According to PBEsol, orthorhombic OsB₂ (Pmmn, No. 59) has an electron-phonon coupling strength λ of 0.469 and a 300 K electron mean free path of 6.665 nm. Experimentally, it has an electron–phonon coupling constant of 0.5 (by McMillan's formula, inverted McMillan formula).
According to PBEsol, LaAl (Pm3̄m, No. 221) (on the lattice of MgLa) has an electron-phonon coupling strength λ of 0.213 and a 300 K electron mean free path of 12.69 nm.
According to r2SCAN, Al₅Cu₃ (Cmm2, No. 35) has an electron-phonon coupling strength λ of 0.333 and a 300 K electron mean free path of 14.81 nm.
According to r2SCAN, ZnLi₇ (Fm3̄m, No. 225) has an electron-phonon coupling strength λ of 0.562 and a 300 K electron mean free path of 6.586 nm.
According to r2SCAN, Hf2Zr2CN3 (Pmmm) has an electron-phonon coupling strength λ of 0.659 and a 300 K electron mean free path of 6.261 nm.
According to PBEsol, ZrHfRu2 (Fm-3m) has an electron-phonon coupling strength λ of 0.148 and a 300 K electron mean free path of 35.51 nm.
According to r2SCAN, Ti₄N₃ (Cmmm, No. 65) has an electron-phonon coupling strength λ of 0.461 and a 300 K electron mean free path of 4.343 nm.
According to PBEsol, W₃TaB₄ (Pmm2, No. 25) has an electron-phonon coupling strength λ of 0.486 and a 300 K electron mean free path of 7.944 nm.